Computed values

Formula	Space group	System	Method	V/N [Å^3/atom]	observed
NbIr3	Pm-3m	-	PBEsol+D3(BJ)	14.3	volume 14.72 Å³/atom (diffraction)
IrAuS4	P2/m, No. 10	-	r²SCAN+D3(BJ)-ATM+SOC	18.6	-
ZnNiO2	R3m, No. 160	magnetic configuration: parallel	PBEsol	11.4	-
Zn2SbTi3O8	R-3m, No. 166	ε_biax = +2% in the (10-10) plane	r2SCAN	11.8	-
Pt7Pd	Fm-3m, No. 225	external pressure of 12 GPa	WC	14.5	-
C4H6Cl10Ge4	P-1, No. 2	-	HSE06+D3	20.7	-
ordered Cd0.5Hg0.25Zn0.25S	Pm, No. 6	-	PBEsol	23.5	-
WMo2IrO8	P2/m, No. 10	-	PET-MAD-S 1.6 (machine-learned potential)	11.0	-
ordered CaAl1.5Ga2.5	Pm, No. 6	-	PET-OMAD-S (machine-learned potential)	19.7	-
YCuAlGa	Cmc21, No. 36	-	MS-B86bl	17.9	-
HfTiGe	P-62m, No. 189	under uniaxial strain of +2% in the [11-20] direction	r2SCAN	17.8	-
ordered Sb2.5P3As0.5Ga	R3m, No. 160	-	SevenNet-l3i5 (machine-learned potential)	29.0	-
ordered Hf0.8Ti0.2SSe	P3m1, No. 156	ε_biax = +1% in the (0001) plane	rVV10	24.0	-
FeCo3Pd	P21/m, No. 11	-	PBEsol	11.6	-
CuAl8	I4/mmm, No. 139	-	HISS	15.6	-
Ca2HfSe4	I4/mmm, No. 139	-	HSE06	27.8	-